Simulation summary

compound, space group, system, measured, method, remark, result
ordered Mg0.5Zn0.5S, No. 122, -, -, "G₀W₀@r2SCAN, with spin-orbit coupling where it matters, at 300 K", -, density-of-states mass of the holes by G0W0 1.78 mₑ
InSiTe3, P-31m, -, -, strained cells' stresses (r2SCAN+rVV10), -, "longitudinal modulus, as AMSET was given it 49 GPa"
Hf1 Mo6 Ta5, No. 71, (1 0 1) slab, -, r2SCAN+rVV10, -, surface energy 3.33 J/m²
Cr2 Te4 Zn1, No. 227, -, -, r2SCAN, -, density 6.09 g/cm³; energy above competing phases -4 meV/atom; cohesive energy 3.00 eV/atom; states at Fermi level 0.02 per eV per atom
Al1 Cu1 Hg2 Te4, No. 31, (2 3 0) slab, -, r2SCAN+rVV10, -, surface energy 0.32 J/m²
CuCrO2, R-3m, "temperature: 300, grain: 20, mass of: Cr, mass: 69.7", -, "Boltzmann equation in r2SCAN+U, with Cr's mass set to 69.7", without scattering by spins, "mean lattice thermal conductivity at 300 K by the Boltzmann equation in r2SCAN+U, with one element's mass changed 65.26 W/(m K); lattice thermal conductivity in its best direction at 300 K by the Boltzmann equation in r2SCAN+U, with one element's mass changed 73.30 W/(m K); lattice thermal conductivity in its worst direction at 300 K by the Boltzmann equation in r2SCAN+U, with one element's mass changed 61.24 W/(m K); ratio of the best direction's lattice thermal conductivity to the worst's at 300 K by the Boltzmann equation in r2SCAN+U, with one element's mass changed 1.20; mean lattice thermal conductivity with one isotope of each element at 300 K by the Boltzmann equation in r2SCAN+U, with one element's mass changed 67.16 W/(m K); lattice thermal conductivity along a at 300 K by the Boltzmann equation in r2SCAN+U, with one element's mass changed 61.24 W/(m K)"
chromium tantalate, No. 109, -, -, r2SCAN, without scattering by spins, lattice thermal conductivity along a at 300 K by the Boltzmann equation in r2SCAN 15.00 W/(m K); lattice thermal conductivity along b at 300 K by the Boltzmann equation in r2SCAN 15.00 W/(m K); lattice thermal conductivity along c at 300 K by the Boltzmann equation in r2SCAN 16.34 W/(m K); mean lattice thermal conductivity with one isotope of each element at 300 K by the Boltzmann equation in r2SCAN 15.48 W/(m K); lattice thermal conductivity in its best direction at 300 K by the Boltzmann equation in r2SCAN 16.34 W/(m K)
Dy1 O4 Pa1, No. 141, -, -, r2SCAN, -, formation energy -4.04 eV per atom
Sc2Mg3, I4/mmm, -, -, r2SCAN+rVV10, -, shear modulus 26 GPa; Young's modulus 67 GPa
Dy1 P1 Se4, No. 2, -, -, HSE06, 4f moments left out, magnetic moment 0.00 μB per atom
gallium(II) sulfide, No. 166, -, -, "HSE06, with r2SCAN's spin-orbit correction", -, computed band gap in the photodiode 2.41 eV
H2 In1 Zr3, No. 123, -, -, r2SCAN, -, bulk modulus 112 GPa
ordered In0.125Al0.875N, No. 8, -, -, r2SCAN, -, magnetic moment 0.00 μB per atom
chalcopyrite silver indium sulfide, No. 122, -, volume = 24.16 Å³/atom (diffraction), HSE06, -, volume 24.8 Å³ per atom
Mo7 V1, No. 123, -, -, PBEsol, -, phonon-limited resistivity at 300 K 6.1 μΩ cm
chalcopyrite ZnGeSb2, No. 122, (1 1 0) slab, -, r2SCAN+rVV10, -, ionization energy 4.75 eV
Sb2 V1 Zr5, No. 140, -, -, r2SCAN, -, density 7.16 g/cm³; energy above competing phases 6 meV/atom; cohesive energy 5.34 eV/atom; states at Fermi level 0.86 per eV per atom
Th4GeAs3, Cmmm, -, -, r2SCAN, -, phonon-limited resistivity at 300 K along the best direction in r2SCAN 18.29 μΩ cm; ratio of the highest to the lowest resistivity by direction in r2SCAN 1.04; phonon-limited resistivity at 77 K by Ziman's formula 3.39 μΩ cm; rise of the phonon-limited resistivity with temperature at 300 K in r2SCAN 0.352 % per K; Drude lifetime of the electrons at 300 K in r2SCAN 12.7 fs; plasma energy in r2SCAN 4.56 eV
Sb1 Sc5 Se4, No. 71, -, -, "the bands' velocities (r2SCAN, with PBEsol's spin-orbit correction)", -, plasma energy in r2SCAN 4.67 eV
Cd1 Ge1 Rb2 Te4, No. 121, -, -, r2SCAN, -, lattice thermal conductivity along a at 300 K by the Boltzmann equation in r2SCAN 0.52 W/(m K); lattice thermal conductivity along b at 300 K by the Boltzmann equation in r2SCAN 0.52 W/(m K); lattice thermal conductivity along c at 300 K by the Boltzmann equation in r2SCAN 1.20 W/(m K); free path beyond which half of the heat is carried at 300 K by the Boltzmann equation in r2SCAN 11.7 nm; mean lattice thermal conductivity with one isotope of each element at 300 K by the Boltzmann equation in r2SCAN 0.75 W/(m K); share of the heat-carrying phonons' scattering that is by four-phonon collisions at 300 K by the Boltzmann equation in r2SCAN 12.8 %
MgTaN2, R-3m, -, -, "r2SCAN+DMFT at 600 K with no U on the anions, paramagnetic, from the conductivity under 0.5 eV", -, plasma energy of the conductivity under 0.5 eV by DMFT 5.24 eV
B1 Hf1 Ru3, No. 221, -, -, r2SCAN, -, shear modulus 157 GPa; Young's modulus 392 GPa
Mn3 Rh13, No. 229, -, -, r2SCAN, -, formation energy -0.16 eV per atom
Ti3GeN2, P63/mmc, (10-12) surface, -, r2SCAN, -, work function 3.52 eV